Within HSEsol, chalcopyrite copper indium telluride is found to have a calculated smallest valence-to-conduction band separation at the same k-point of 1.05 eV, a calculated fundamental gap including spin–orbit effects of 0.79 eV, a crystal density of 6.11 g/cm³ and an energy above the lowest-energy combination of other phases of -64 meV/atom. As measured, it has a band gap of 1.0 eV, a band gap of 0.95 eV and a density of 6.1 g/cm³ (chalcopyrite).

Within DFT-HSE06, Li6NBr3 (P21/c) is found to have a calculated smallest valence-to-conduction band separation at the same k-point of 3.48 eV.

Ag2SiO3 (silver metasilicate) (P212121) was studied in DFT-HSE06, where its calculated smallest valence-to-conduction band separation at the same k-point equals 2.03 eV.

MgCd2Te3 (Imm2) was studied in DFT-HSE06, where its calculated smallest valence-to-conduction band separation at the same k-point equals 2.06 eV and its calculated fundamental gap including spin–orbit effects equals 1.78 eV.

Y3U2O10 (C2/m) was studied in DFT-HSE06, where its calculated smallest valence-to-conduction band separation at the same k-point equals 1.79 eV and its calculated fundamental gap including spin–orbit effects equals 1.59 eV.

wurtzite-stannite CZGS (Pmn21) was studied in DFT-HSE06, where its calculated smallest valence-to-conduction band separation at the same k-point equals 1.78 eV. Experimentally, Cu2ZnGeS4 (Pmn21) has a smallest direct gap of 2.38 eV (300 K, electrolyte electroreflectance).

Within DFT-r2SCAN, CsAsF4 (cesium tetrafluoroarsenate(III)) (P21) is found to have a calculated smallest valence-to-conduction band separation at the same k-point of 5.24 eV.

HfTiO4 (P21212) was studied in DFT-HSE06, where its calculated smallest valence-to-conduction band separation at the same k-point equals 4.34 eV and its calculated fundamental gap including spin–orbit effects equals 4.34 eV. When HfTiO4 (orthorhombic, Pbcn) is measured, the optical gap is 3.42 eV (film, annealed, indirect allowed transition, XPS Hf:Ti 0.38:0.62, optical absorption).